Re2S2SeTe, two-dimensional crystal / DFT (r2SCAN) / density of states within about 0.2 eV of the Fermi level: 0.320 states/eV per atom
Pd6CuAuIn2 (P-1) / hybrid DFT (HSE06) / volume: 15.9 Å³ per atom
monoclinic barium bismuthate (C2/m), +3% biaxial strain parallel to (001) / DFT (r2SCAN) / energy relative to the unstrained cell: 15.75 meV/atom / mean in-plane stress, positive in tension: 5.163 GPa
Ga4In3P3As4 (R3m) / DFT (r2SCAN) (remark: doubtful: the gap is so narrow that the bands may be inverted) / mean electron mass: 0.05 electron masses
Cd2Hg2S3Se (Pmm2) / CAM-B3LYP / calculated smallest direct gap: 3.546 eV / median energy of the optical transitions: 8.766 eV
scheelite-type calcium molybdate, at p = 4 GPa / hybrid DFT (HSE06) / calculated band gap: 5.02 eV [observed: CaMoO4 (tetragonal scheelite, I41/a) at ambient pressure: band gap = 3.79 eV (powder, UV-vis diffuse reflectance)]
AgSbS16F6 (C2/c), at 1.5 GPa / HSE06+D3(BJ) / lowest optical phonon at the zone centre (negative if imaginary): 29.43 cm⁻¹
SnLa2SrO6 (R3), R3 site ordering, fraction of unlike pairs = 40% / AM05 (remark: doubtful: it includes the strain energy of another functional's geometry) / energy relative to the R3 order with 71% unlike pairs: 10.15 meV/atom
Li2HgSnSSe3 (Cm) / rev-vdW-DF2 / hole mass (harmonic mean over directions): 0.374 m_e
ZnCd4S5 (R3m), +1.6% biaxial strain parallel to (0001) / PET-MAD-S 1.6 (machine-learned potential) / volume: 24.6 Å³ per atom
IrZr (P4/mmm) / WC / density of states within about 0.2 eV of the Fermi level: 0.938 states/eV per atom / mean Fermi velocity: 4.989 10⁵ m/s
C5H4Cl2OS2 (C2/c) / r2SCAN+D3(BJ) / mean distance from the Cl site to its first shell of neighbours: 1.821 Å